{"compound": "MgAgAuGeS4", "space_group": "I-4", "method": "PBEsol", "remark": "doubtful", "mean electronic dielectric constant ε_∞": 8.406, "directionally averaged long-wavelength refractive index": 2.899}
{"compound": "NdIr2", "space_group": "Fd-3m", "method": "PBEsol", "unit-cell edge length a [Å]": 7.530, "crystal density [g/cm3]": 16.45, "mean nearest-neighbour (NN) spacing [Å]": 2.816, "measured": "a = 7.605 Å (C15 Cu2Mg type)"}
{"compound": "open-framework silicon (Si24)", "system": "+1.6% axial strain in the [010] direction", "method": "rSCAN", "calculated minimum direct band gap [eV]": 0.766, "measured": "unstrained Si (Cmcm): smallest direct gap = 1.51 eV (single crystal, optical absorption)"}
{"compound": "In4AlSb5", "space_group": "I-4m2", "method": "HSE06", "calculated minimum direct band gap [eV]": 0.621}
{"compound": "MgTaCo2", "space_group": "P4/mmm", "system": "ε_biax = -0.8% in the (001) plane", "method": "MS-B86bl", "total magnetic moment per atom [μB per atom]": 0.3}
{"compound": "ordered Ba0.5Ca0.5Se", "space_group": "P4/mmm", "method": "HSE06", "calculated bandgap energy [eV]": 2.9}
{"compound": "RbAuF4", "space_group": "Immm", "method": "r²SCAN+D3(BJ)-ATM", "static dielectric constant κ": 5}
{"compound": "TaGaSeCl4", "space_group": "C2", "method": "LDA", "calculated bandgap energy [eV]": 1.6}
{"compound": "In4Sb2S3", "space_group": "P-3m1", "method": "r²SCAN+D3(BJ)", "crystal density [g/cm3]": 5.953, "mean nearest-neighbour (NN) spacing [Å]": 2.731, "unit-cell edge length a [Å]": 3.957, "unit-cell parameter c [Å]": 16.44, "mean first-shell distance ⟨R⟩ for the In site [Å]": 2.770}
{"compound": "Ca2MgBiAs", "space_group": "Cmc21", "method": "r2SCAN", "incompressibility [GPa]": 41}
{"compound": "BaAgCu", "space_group": "P-6m2", "method": "r²SCAN+D3(BJ)-ATM", "ΔE_f [eV/atom]": -0.1}
{"compound": "ordered ZrW0.5Mo0.5", "space_group": "P4mm", "method": "r²SCAN-L", "density of electronic states g(E) within roughly 0.2 eV on either side of the Fermi level [states/eV per atom]": 1.022}